According to r²SCAN, Ag substituting for Au in Zr2AuAl2 (space group C2/m) (1 in 6) has an average DOS within approximately ±0.4 eV of the Fermi level of 0.565 states/eV per atom. According to r²SCAN, the neutral calcium vacancy (V(Ca)) (next to 2 Ca and 6 Mg) in rhombohedral intermetallic Ca4Mg3 (space group R-3) (supercell size: 28 atoms) has an average DOS within approximately ±0.4 eV of the Fermi level of 0.851 states/eV per atom. According to PBEsol, silicon replacing carbon (Si(C)) (site 3 of 3) in triclinic Cu2C3S3 (space group P-1) (16.7% Si doping) has an average DOS within approximately ±0.4 eV of the Fermi level of 0.253 states/eV per atom. At the GAM level, tetragonal intermetallic TiRh2Pd (space group P4/mmm) shows an average DOS within approximately ±0.4 eV of the Fermi level of 0.964 states/eV per atom. At the GAM level, tetragonal intermetallic ScZn2Ga (space group P4/mmm) shows an average DOS within approximately ±0.4 eV of the Fermi level of 0.557 states/eV per atom. At the r²SCAN level, chromium replacing vanadium (Cr(V)) in rhombohedral intermetallic Ta2V3Mo (space group R-3m) (sublattice concentration 1/12) (remark: doubtful: the average over energy may be far from the value at the Fermi level itself, and can even change the other way) shows an average DOS within approximately ±0.4 eV of the Fermi level of 0.541 states/eV per atom. At the optB86b-vdW level, tetragonal VCs2Cl4Br2 (space group I4/mmm) shows an average DOS within approximately ±0.4 eV of the Fermi level of 0.456 states/eV per atom, a degree of spin polarisation around EF of 98.91 % and a largest single-site spin moment (m_max) of 1.034 μB. At the r²SCAN+SOC level, selenium replacing polonium (Se(Po)) in cubic CuRa2PoO6 (space group Fm-3m) (sublattice concentration 1/4) shows an average DOS within approximately ±0.4 eV of the Fermi level of 0.506 states/eV per atom. At the r²SCAN level, the neutral iridium vacancy (V(Ir)) (site 1 of 3) in orthorhombic intermetallic Hf4Ir3Cu (space group Pmm2) (supercell size: 32 atoms) shows an average DOS within approximately ±0.4 eV of the Fermi level of 0.602 states/eV per atom. According to HSE06, ruthenium replacing copper (Ru(Cu)) in hexagonal intermetallic Cu3Sn (space group P63/mmc) (sublattice concentration 1/18) has an average DOS within approximately ±0.4 eV of the Fermi level of 0.258 states/eV per atom. At the r²SCAN level, Ta2WSe4Te2 (space group P3m1) shows an average DOS within approximately ±0.4 eV of the Fermi level of 0.541 states/eV per atom. At the r²SCAN+SOC level, the neutral rhodium vacancy (V(Rh)) in tetragonal intermetallic Mg2NbRh4In (space group P4/mmm) (supercell size: 32 atoms) shows an average DOS within approximately ±0.4 eV of the Fermi level of 0.364 states/eV per atom. According to OFR2, silver replacing palladium (Ag(Pd)) in tetragonal intermetallic Ca2PtPd (space group P4/mmm) (sublattice concentration 1/8) has an average DOS within approximately ±0.4 eV of the Fermi level of 0.278 states/eV per atom. Measurements on Mn3N2 (I4/mmm) find an ordered moment of 3.4 μB (for Mn, 11 K, neutron powder diffraction). At the r²SCAN level, Mn3N2 (space group P4/mmm) shows an average DOS within approximately ±0.4 eV of the Fermi level of 0.304 states/eV per atom and a largest single-site spin moment (m_max) of 3.541 μB. At the MS-B86bl level, tungsten replacing zirconium (W(Zr)) in C15 Co2Zr (sublattice concentration 1/8) shows an average DOS within approximately ±0.4 eV of the Fermi level of 1.266 states/eV per atom. At the r²SCAN+rVV10 level, cobalt replacing copper (Co(Cu)) (next to 8 In and 2 Ni) in orthorhombic intermetallic NiAgCu2In8 (space group C222) (sublattice concentration 1/6) shows an average DOS within approximately ±0.4 eV of the Fermi level of 0.396 states/eV per atom. According to LDA, a neutral interstitial boron atom (B(i)) in trigonal barium copper phosphide (Ba3Cu4P4) (space group P-3m1) (supercell size: 33 atoms) has an average DOS within approximately ±0.4 eV of the Fermi level of 0.317 states/eV per atom. At the AM05 level, orthorhombic zinc tungsten selenide (ZnWSe4) (space group Pnc2) shows an average DOS within approximately ±0.4 eV of the Fermi level of 0.412 states/eV per atom. According to HSE06, rhombohedral intermetallic Cr9Ru4 (space group R-3m) has an average DOS within approximately ±0.4 eV of the Fermi level of 0.582 states/eV per atom. At the vdW-DF3-opt1 level, rhombohedral intermetallic NbAl8 (space group R3m) (pair in the far arrangement) shows an average DOS within approximately ±0.4 eV of the Fermi level of 0.443 states/eV per atom. According to PBEsol+U, rhombohedral ordered CaMg1.5Zn0.5 (space group R-3m) has an average DOS within approximately ±0.4 eV of the Fermi level of 0.661 states/eV per atom. According to PBEsol, trigonal GaSc3CN (space group P-3m1) has an average DOS within approximately ±0.4 eV of the Fermi level of 0.608 states/eV per atom. According to OFR2, antimony replacing calcium (Sb(Ca)) in orthorhombic calcium molybdenum oxide (CaMoO3) (space group Pnma) (25% Sb doping) has an average DOS within approximately ±0.4 eV of the Fermi level of 0.488 states/eV per atom. According to BEEF-vdW, a neutral Al vacancy in Mg4Au5Al (space group P4/mmm) (40-atom cell) has an average DOS within approximately ±0.4 eV of the Fermi level of 0.271 states/eV per atom. According to r²SCAN+rVV10, the neutral scandium vacancy (V(Sc)) in tetragonal intermetallic ScTi2Co3 (space group P4/mmm) (supercell size: 24 atoms) (remark: doubtful) has an average DOS within approximately ±0.4 eV of the Fermi level of 0.464 states/eV per atom, a degree of spin polarisation around EF of 46.21 %, a net spin magnetic moment per cell of 6.017 μB and a largest single-site spin moment (m_max) of 1.282 μB. At the r²SCAN-L level, hexagonal lanthanum nickel silicide (LaNi3Si2) (space group P63/mmc) shows an average DOS within approximately ±0.4 eV of the Fermi level of 0.637 states/eV per atom. According to HSE06, gallium replacing silicon (Ga(Si)) in orthorhombic zirconium cobalt silicide (ZrCoSi) (space group Pnma) (sublattice concentration 1/8) has an average DOS within approximately ±0.4 eV of the Fermi level of 0.447 states/eV per atom. At the r²SCAN level, neutral zinc on the rhodium site (Zn(Rh)) (6-fold site) in tetragonal intermetallic SrRh2Zn2 (space group I4/mmm) (supercell size: 30 atoms) shows an average DOS within approximately ±0.4 eV of the Fermi level of 0.514 states/eV per atom. According to r²SCAN, calcium replacing tungsten (Ca(W)) in hexagonal intermetallic WRh3 (space group P63/mmc) (sublattice concentration 1/6) has an average DOS within approximately ±0.4 eV of the Fermi level of 0.673 states/eV per atom. According to PBEsol, CuAgBiO4 (space group P-1) has an average DOS within approximately ±0.4 eV of the Fermi level of 0.465 states/eV per atom, a degree of spin polarisation around EF of 4.45 %, a largest single-site spin moment (m_max) of 0.119 μB and a ΔH_mix relative to Cu2BiO4 (I41/a) and Ag2BiO4 (I41/a) of 8.202 meV atom⁻¹. At the r²SCAN+rVV10 level, chromium replacing silicon (Cr(Si)) in cubic manganese iron silicide (MnFe2Si) (space group Fm-3m) (sublattice concentration 1/8) (remark: doubtful: the run may have ended in a false, metastable or unconverged electronic or spin state) shows an average DOS within approximately ±0.4 eV of the Fermi level of 0.967 states/eV per atom, a degree of spin polarisation around EF of -6.42 %, a net spin magnetic moment per cell of 41.81 μB and a largest single-site spin moment (m_max) of 2.539 μB. At the r²SCAN level, orthorhombic intermetallic Ti3Nb3Al10 (space group Cmmm) shows an average DOS within approximately ±0.4 eV of the Fermi level of 0.483 states/eV per atom.